Simulation summary

NScZnZr2 (space group P4/mmm) / LDA / lowest zone-center optical phonon frequency (negative if imaginary): 128.8 cm-1
Lu2O2Se (lutetium oxyselenide) (space group P-3m1) / r2SCAN / lowest zone-center optical phonon frequency (negative if imaginary): 102.5 cm-1 / average lattice thermal conductivity at 300 K: 14.99 W/(m K) / phonon thermal conductivity perpendicular to the c-axis at 300 K: 17.18 W/(m K) / κL along the c axis at 300 K: 10.63 W/(m K) / average lattice thermal conductivity of the isotopically pure crystal at 300 K: 15.48 W/(m K)
HgTe3Zn2 (space group Imm2) / PBEsol / lowest zone-center optical phonon frequency (negative if imaginary): 30.91 cm-1 / average lattice thermal conductivity at 300 K: 3.106 W/(m K) / average lattice thermal conductivity of the isotopically pure crystal at 300 K: 3.139 W/(m K)
CaIrTi (space group P4/nmm) / PBEsol / lowest zone-center optical phonon frequency (negative if imaginary): 91.30 cm-1 / phonon resistivity ρph perpendicular to c at T = 300 K: 55.86 μΩ·cm / ρph(300 K) along c: 178.7 μΩ·cm / total EPC strength λ: 0.494 / mean free path of electrons at 300 K: 2.353 nm
YSc2InN4 (space group Cmmm), -0.5% biaxial strain in the (001) plane / PET-OMAD-S (machine-learned potential) / lowest zone-center optical phonon frequency (negative if imaginary): 131.4 cm-1
ordered PbS0.5Se0.5 (space group I41/amd), at 2 GPa / r2SCAN / lowest zone-center optical phonon frequency (negative if imaginary): 30.87 cm-1
Ga2Se3 (gallium sesquiselenide) (space group I41md) / PBEsol / lowest zone-center optical phonon frequency (negative if imaginary): 42.58 cm-1 / one-third of the trace of the high-frequency dielectric tensor: 6.254 / long-wavelength index of refraction (isotropic average): 2.501 / Δn (ne − no): -0.101; vs experiment: Ga2Se3 (F-43m): refractive index 2.7 (Wemple-DiDomenico fit to the index from reflectance below the gap); Ga2Se3 (phase not stated): electronic permittivity 8.9
AsInS3 (space group C2/m), on the lattice of InSbS3 / PET-OMAD-S+D3(BJ) (machine-learned potential) / lowest zone-center optical phonon frequency (negative if imaginary): -85.36 cm-1